Computed values

crystal & symmetry & case & method & result & expt. \\
\hline
VRu$_2$Zn & Fm$\bar{3}$m, No. 225 & at 10 GPa & SCAN & V/N 12.7 Å3/atom & - \\
ZrHfGe2Sb2 & P4mm & - & r2SCAN & resistivity ρ at 300 K 22.3 μΩ cm & - \\
Hf$_3$Ta$_2$NbC$_6$ & P$\bar{3}$m1, No. 164 & - & LDA & electronic DOS in a window of about ±0.4 eV centered on the Fermi energy 0.282 states/eV per atom & - \\
Ca2MgTeS2 & C2/c & - & HSE06 & transverse wave speed c$_T$ in a polycrystalline solid 3.211 km/s; Debye temperature derived from elastic moduli 365.1 K & - \\
La$_2$OS$_2$ & P4/nmm, No. 129 & - & optB88-vdW & V/N 24.1 Å3/atom & - \\
TaMn3S8 & R-3m & - & rVV10 & bulk modulus B$_0$ 41 GPa & - \\
cubic GaN & - & (110) in-plane biaxial strain of +1% & RS-DDH & computed direct gap E$_g$,dir 2.879 eV & unstrained GaN (zincblende, F-43m): band gap 3.3 eV (0 K) \\
InSb & P42/mnm & - & LDA & V/N 35.2 Å3/atom & InSb (F-43m): volume 33.85 Å³/atom (diffraction) \\